| compound | symmetry | system | theory | remark | result | experiment |
|---|---|---|---|---|---|---|
| rhombohedral CaCN₂ | R-3m | - | DFT-LDA | - | cell volume per atom 14 Å3/atom | volume 14.54 Å³/atom (diffraction) |
| monoclinic VNbMg₄As₆ | Cm | - | OFR2 | doubtful: it includes the strain energy of another functional's geometry | ΔE_f -0.3 eV/atom | - |
| monoclinic ZnMnP₂O₇ | C2 | - | PBEsol+U | - | maximum atom-resolved spin moment 4.651 Bohr magnetons | - |
| TaPt2 | Cmcm | +0.75% uniaxial strain along [100] | GGA-PBEsol | - | distance from platinum to the furthest atom in its first coordination sphere 3.114 angstrom; average lateral strain -0.221 % | - |
| trigonal Mg₂H₂O₃ | P-3m1 | uniaxial strain ∥ [11-20]: -3% | rVV10 | - | strain-induced change in total energy 4.954 meV atom⁻¹; tension-positive uniaxial stress -5.955 GPa | - |
| triclinic AgCuSrGeS₃Se | P1 | under 8 GPa | HSE | doubtful: this method may have relaxed the cell to another structure than the given one | calculated bandgap energy 1.6 eV | - |
| orthorhombic PtSr₂O₄ | Cmmm | in the Ca₂PtO₄ lattice | GW (G0W0@HSE06) | - | calculated bandgap energy 3.3 eV | - |
| FrK2F3 | P-3m1 | +2.4% uniaxial strain along [0001] | r²SCAN | without LO-TO splitting | highest optical phonon frequency at Γ 272 cm⁻¹ | - |